Simulation summary

At the r2SCAN level, PdZrHfMg [P4mm] shows a lattice constant a of 3.273 Å, a lattice constant c of 7.436 Å, a density of 8.347 g/cm³, a mean distance to the nearest neighbour of 2.871 Å and a mean distance from Hf to its 13 nearest neighbours of 3.066 Å.

According to r2SCAN, MgCaGe [P4/nmm] has a lattice constant a of 4.400 Å, a lattice constant c of 7.311 Å, a density of 3.215 g/cm³ and a mean distance to the nearest neighbour of 2.881 Å.

At the r2SCAN+D3(BJ) level, C₂H₃AgClN [P2₁/m] (under 4.5 GPa pressure) shows a lattice constant a of 3.501 Å, a lattice constant b of 5.705 Å, a lattice constant c of 8.910 Å, a density of 3.467 g/cm³, a mean distance to the nearest neighbour of 1.380 Å and a shortest distance from Cl to its first shell of neighbours of 2.367 Å.

According to r2SCAN, MoV₆ [R3̄] ((0001) in-plane biaxial strain of +1.5%) has a lattice constant a of 11.36 Å, a lattice constant c of 2.572 Å, a density of 6.960 g/cm³, a mean distance to the nearest neighbour of 2.569 Å, a longest distance from V to its first shell of neighbours of 3.056 Å and a strain normal to the (0001) plane of -2.115 %.

At the HSE06 level, GeCu₂O₄ [C2/c] (+1.2% axial strain in the [100] direction) shows a lattice constant a of 7.905 Å, a lattice constant b of 7.906 Å, a lattice constant c of 9.779 Å, a density of 5.732 g/cm³, a mean distance to the nearest neighbour of 1.820 Å and a shortest distance from Cu to its first shell of neighbours of 1.945 Å.

According to r2SCAN, L12 Pt3In [Pm-3m] (+1.5% uniaxial strain along [111]) has a lattice constant a of 4.022 Å, a density of 17.87 g/cm³, a mean distance to the nearest neighbour of 2.825 Å, a shortest distance from In to its first shell of neighbours of 2.825 Å, a longest distance from In to its first shell of neighbours of 2.863 Å and a mean transverse strain of -0.458 %. Experimentally, unstrained Pt3In (Cu3Au type, Pm-3m) has a = 3.99 Å. Experimentally, unstrained Pt3In (yixunite, Pm-3m) has a density of 18.33 g/cm³.

At the r2SCAN level, Sr2ZnO3 [Pnma] (-1% biaxial strain in the (100) plane) shows a lattice constant a of 7.286 Å, a lattice constant b of 3.451 Å, a lattice constant c of 13.78 Å, a density of 5.535 g/cm³, a mean distance to the nearest neighbour of 2.163 Å and a shortest distance from O to its first shell of neighbours of 1.965 Å.

At the HSE06 level, ScYAs₂O₈ [I4̄m2] shows a lattice constant a of 6.920 Å, a lattice constant c of 6.179 Å, a density of 4.621 g/cm³, a mean distance to the nearest neighbour of 1.774 Å and a mean distance from As to its 4 nearest neighbours of 1.681 Å.

At the HSE06 level, BSi₂P [I4̄2d] shows a lattice constant a of 4.957 Å, a lattice constant c of 9.847 Å, a density of 2.689 g/cm³, a mean distance to the nearest neighbour of 2.081 Å and a mean distance from Si to its 2 nearest neighbours of 2.011 Å.

According to PBEsol, HfCo₂Si₂ [I4/mmm] has a lattice constant a of 3.689 Å, a lattice constant c of 9.522 Å, a density of 9.035 g/cm³, a mean distance to the nearest neighbour of 2.342 Å, a shortest distance from Co to its first shell of neighbours of 2.214 Å and a longest distance from Co to its first shell of neighbours of 2.214 Å.

According to r2SCAN, tetragonal rutile tin dioxide ((110) in-plane biaxial strain of +3.6%) has a lattice constant a of 4.822 Å, a lattice constant c of 3.323 Å, a density of 6.484 g/cm³, a mean distance to the nearest neighbour of 2.087 Å, a shortest distance from O to its first shell of neighbours of 2.050 Å and a longest distance from O to its first shell of neighbours of 2.144 Å. In the lab, unstrained SnO2 (rutile, P42/mnm) shows a = 4.737, c = 3.186 Å (low temperature). In the lab, unstrained SnO2 (tetragonal, P42/mnm) shows a density of 6.85 g/cm³ (298 K).

According to r2SCAN, NbN (niobium nitride) [I4₁md] ((001) in-plane biaxial strain of +2.4%) has a lattice constant a of 2.974 Å, a lattice constant c of 10.20 Å, a density of 7.872 g/cm³, a mean distance to the nearest neighbour of 2.262 Å, a shortest distance from Nb to its first shell of neighbours of 2.262 Å and a longest distance from Nb to its first shell of neighbours of 2.272 Å. Experiment gives unstrained NbN (phase not stated) a density of 8470 kg/m³, or 8.47 g/cm³.

At the r2SCAN level, HgMoO4 [C2/c] (-2.4% biaxial strain in the (100) plane) (remark: doubtful: two programs disagree under PBEsol) shows a lattice constant a of 11.43 Å. Experimentally, HgMoO4 (C2/c) has a = 11.282, b = 6.055, c = 5.154 Å (structure determination, on the paper's own axes).

According to r2SCAN, Zn₂PN₃ [Cmc2₁] ((010) in-plane biaxial strain of -1%) has a lattice constant a of 9.236 Å, a lattice constant b of 5.489 Å, a lattice constant c of 4.882 Å, a density of 5.468 g/cm³, a mean distance to the nearest neighbour of 1.750 Å and a shortest distance from N to its first shell of neighbours of 1.609 Å. Experiment gives Zn2PN3 (Cmc21) a = 9.418, b = 5.44, c = 4.948 Å (powder X-ray diffraction, on the paper's own axes).

According to r2SCAN, ZnMgSe₂ [P4̄m2] ((001) in-plane biaxial strain of +1.5%) has a lattice constant a of 4.156 Å, a lattice constant c of 5.720 Å, a density of 4.162 g/cm³, a mean distance to the nearest neighbour of 2.504 Å, a shortest distance from Mg to its first shell of neighbours of 2.562 Å and a longest distance from Mg to its first shell of neighbours of 2.562 Å.

At the r2SCAN level, Y₁₀PN [P2/m] ((001) in-plane biaxial strain of +2%) shows a lattice constant a of 6.537 Å, a lattice constant b of 3.715 Å, a lattice constant c of 15.09 Å, a density of 4.281 g/cm³, a mean distance to the nearest neighbour of 3.053 Å and a shortest distance from Y to its first shell of neighbours of 2.461 Å.

At the r2SCAN level, D019 Ir₃Mo shows a lattice constant a of 5.503 Å, a lattice constant c of 4.387 Å, a density of 19.42 g/cm³ and a mean distance to the nearest neighbour of 2.707 Å. Experimentally, Ir3Mo (P63/mmc) has a = 5.487, c = 4.385 Å (MgCd3 type).

At the r2SCAN level, CdGeN₂ (cadmium germanium nitride) [I4̄2d] shows a lattice constant a of 4.933 Å, a lattice constant c of 8.638 Å, a density of 6.734 g/cm³, a mean distance to the nearest neighbour of 1.968 Å, a shortest distance from N to its first shell of neighbours of 1.866 Å and a longest distance from N to its first shell of neighbours of 1.866 Å.

According to r2SCAN, ZnO (zinc oxide) [I4cm] has a lattice constant a of 6.402 Å, a lattice constant c of 5.203 Å, a density of 5.069 g/cm³, a mean distance to the nearest neighbour of 1.909 Å, a shortest distance from O to its first shell of neighbours of 1.909 Å and a longest distance from O to its first shell of neighbours of 2.025 Å. When ZnO (zincite, P63mc) is measured, the density is 5.68 g/cm³ (specific gravity).

At the HSE06 level, LaLi₂AgP₂ [P3̄m1] (+3% axial strain in the [0001] direction) shows a lattice constant a of 4.245 Å, a lattice constant c of 7.085 Å, a density of 4.844 g/cm³, a mean distance to the nearest neighbour of 2.653 Å, a shortest distance from P to its first shell of neighbours of 2.555 Å and a longest distance from P to its first shell of neighbours of 3.048 Å.

At the r2SCAN level, ZnHg₃STe₃ [R3m] shows a lattice constant a of 8.902 Å, a lattice constant c of 10.88 Å, a density of 7.218 g/cm³, a mean distance to the nearest neighbour of 2.583 Å, a shortest distance from S to its first shell of neighbours of 2.327 Å and a longest distance from S to its first shell of neighbours of 2.659 Å.

At the r2SCAN level, Cu₂CaSiS₄ [I4̄2m] shows a lattice constant a of 5.876 Å, a lattice constant c of 9.073 Å, a density of 3.429 g/cm³, a mean distance to the nearest neighbour of 2.257 Å, a shortest distance from Si to its first shell of neighbours of 2.127 Å and a longest distance from Si to its first shell of neighbours of 2.127 Å.

According to HSE06, In₂ScGaN₄ [I4/mmm] (under 8 GPa pressure) has a lattice constant a of 4.495 Å, a lattice constant c of 8.790 Å, a density of 7.485 g/cm³, a mean distance to the nearest neighbour of 2.163 Å and a mean distance from the Ga site to its 6 nearest neighbours of 2.195 Å.

According to r2SCAN, Sn₂CaSb [P4/mmm] ((001) in-plane biaxial strain of -4.5%) has a lattice constant a of 4.432 Å, a lattice constant c of 5.410 Å, a density of 6.240 g/cm³, a mean distance to the nearest neighbour of 3.134 Å, a shortest distance from Ca to its first shell of neighbours of 3.134 Å and a longest distance from Ca to its first shell of neighbours of 3.497 Å.